First-principles data

With r2SCAN, we obtain for indium replacing cadmium in cubic Li2CdPd [#225] (25% In) an a of 6.203 Å, a mean distance between the dopant and its 8 nearest neighbours of 2.719 Å and a volume change per atom of 0.011 %. Calculations on SnSiS2Se2 [Pm] with PET-OMat-S+D3(BJ) (machine-learned potential) yield a ΔH_f of -0.43 eV/atom. With LDA, we obtain for a neutral oxygen interstitial in monoclinic Be5ZnO6 [#8] (36-atom cell) a max. displacement of host atoms of 0.658 Å. With PBEsol, we obtain for stishovite (SiO2) [P42/mnm] a theoretical bandgap of 5.32 eV. Experimentally, it has an optical gap of 8.75 eV (single crystal, 290 K, optical absorption threshold). With LDA, we obtain for the rhombohedral GaBAs2 (11-20) surface [#160] (3.7 Å film) (remark: doubtful: it includes the strain energy of another functional's geometry) an E_surf of 0.60 J/m². Calculations on the (110) surface of rock-salt PbSe [Fm-3m] (8.7 Å film) with PBE yield a CBM depth below vacuum of 3.57 eV. When PbSe (Fm-3m) is measured, the electron affinity is 4.2 eV. With PBE, we obtain for a two-dimensional structure of rhombohedral lead dibromide [#166] (1 layer) a CBM depth below vacuum of 4.40 eV. Calculations on Pt4SSe4Te3 [P3m1] with PBE+D3(BJ) yield a density of electronic states g(E) within roughly 0.4 eV on either side of the Fermi level of 0.332 states/eV per atom. With PBE, we obtain for tetragonal ordered Mg0.5Hg0.5S [#123] an a of 3.836 Å, a unit-cell parameter c of 5.441 Å, a mass per unit volume of 5.993 g/cm3, a nearest-neighbor distance averaged over all atoms of 2.713 Å and a closest atom–atom distance of 2.713 Å. Calculations on a two-dimensional structure of monoclinic FeNiI4 [#11] (1 layer) with rVV10 yield a nearest-neighbor distance averaged over all atoms of 2.788 Å, a thickness d from the bottommost to the topmost atom of 3.380 Å, an a of 3.995 Å and a unit cell dimension b of 13.90 Å. With PBE, we obtain for cobalt replacing iron in orthorhombic iron tetraboride [#58] (1 in 8) a ΔE_sub of 0.66 eV. Calculations on monoclinic ordered Ga0.5Al0.375In0.125P [#6] with PBE (remark: doubtful: it includes the strain energy of another functional's geometry) yield a formation energy referenced to the Pm phases of GaAlP2 and GaInP2 of 3.641 meV atom⁻¹. With PBEsol, we obtain for Nb2GeS [Imm2] an a of 3.282 Å, a unit cell dimension b of 3.468 Å, a unit-cell parameter c of 11.35 Å, a mass per unit volume of 7.471 g/cm3, a nearest-neighbor distance averaged over all atoms of 2.521 Å and a closest atom–atom distance of 2.479 Å. With PBEsol, we obtain for the trigonal niobium subcarbide (11-20) surface [#164] (7.8 Å film) a density of electronic states g(E) within roughly 0.2 eV on either side of the Fermi level of 0.637 states/eV per atom. With HSE06, we obtain for CdIrO3 [Cmcm] a maximum site-projected spin moment of 0.670 μB. Calculations on trigonal ordered PtSe1.5Te0.5 [#156] with PBE+D3(BJ) yield a ΔH_f of -0.37 eV/atom. With PBEsol, we obtain for rhombohedral ordered LiTa0.5Nb0.5O3 [#146] an orientationally averaged electronic relative permittivity ε_r,∞ of 5.380, a static refractive index n(0) averaged over directions of 2.319 and a birefringence Δn (n_e − n_o) of 0.004. Calculations on the hexagonal germanium oxide (0001) surface (5.8 Å film) with LDA yield an ionization potential of 8.49 eV. Calculations on a neutral Te-on-Se antisite in Mn3SeTe2 [P-3m1] (24-atom cell) with LDA yield a density of electronic states g(E) within roughly 0.4 eV on either side of the Fermi level of 0.818 states/eV per atom, a spin polarization near the Fermi level of -43.27 %, a net spin magnetic moment per cell of 49.79 μB and a maximum site-projected spin moment of 3.957 μB. With PBEsol, we obtain for the monoclinic GeSiN2O (100) surface [#4] (9.6 Å film) an E_surf of 1.75 J/m². With PET-OMat-S (machine-learned potential), we obtain for Ta2AsP [Imm2] a lowest zone-center optical phonon frequency (negative if imaginary) of 128.1 1/cm. With MACE-MPA-0 (machine-learned potential), we obtain for monoclinic GaInO3 [#8] a volume of 12.7 Å³ per atom. Experiment gives GaInO3 (P63/mmc) a volume of 11.42 Å³/atom (diffraction). With PBEsol, we obtain for the ε-Cu3Sn (100) surface [#59] (8.5 Å film) a density of electronic states g(E) within roughly 0.2 eV on either side of the Fermi level of 0.311 states/eV per atom. With PBE, we obtain for a neutral vacancy on the germanium sublattice in tetragonal germanium(IV) selenide [#122] (24-atom cell) a theoretical largest energy gap near the Fermi level of 1.295 eV and a theoretical energy of the lowest unoccupied state relative to the highest occupied state of 1.295 eV. In experiments on undoped GeSe2 (amorphous), the optical gap is 2.18 eV (298 K, Tauc gap).